| compound | symmetry | case | measured | theory | remark | result |
|---|---|---|---|---|---|---|
| Hf3Ni2Si3Ge | Cm | - | - | r2SCAN meta-GGA | - | lattice constant a 9.594 Å; unit cell dimension b 3.943 Å; unit-cell edge length c 7.635 Å; density ρ 9.874 g/cm^3; ⟨d<sub>NN</sub>⟩ 2.388 Å; interaxial angle β in the conventional cell 109.4 ° |
| TiMo<sub>5</sub>Ir<sub>2</sub> | No. 115 | - | - | SevenNet-l3i5 (machine-learned potential) | - | average volume per atom 15.7 Å3/atom |
| Cd<sub>6</sub>S<sub>4</sub>SeTe | No. 8 | - | - | r2SCAN meta-GGA | - | average volume per atom 27.4 Å3/atom |
| Y2TaN3O | Immm | at 10 GPa | - | CHGNet 0.3.0 (machine-learned potential) | - | average volume per atom 13.0 Å3/atom |
| MnB<sub>2</sub> | No. 191 | - | volume 7.92 Å³/atom (diffraction) | MACE-MPA-0 (machine-learned potential) | - | average volume per atom 7.1 Å3/atom |
| MnIr<sub>3</sub>Al<sub>2</sub> | No. 164 | at p = 20 GPa | - | HSE06 hybrid DFT | - | magnetic moment 0.72 Bohr magnetons per atom |
| TaAu<sub>5</sub> | No. 65 | - | - | GGA-PBEsol | without LO-TO splitting | ω<sub>max</sub>(Γ) 147 cm-1 |
| AgCo<sub>4</sub>MnSe<sub>8</sub> | No. 216 | - | - | PET-OMat-S (machine-learned potential) | - | Hill shear modulus 30.41 GPa; aggregate Young's modulus Y (VRH) 80.43 GPa; single-crystal elastic constant C11 105.0 GPa; single-crystal elastic constant C12 60.65 GPa; single-crystal elastic constant C44 37.56 GPa; Hill-averaged Poisson ratio 0.322 |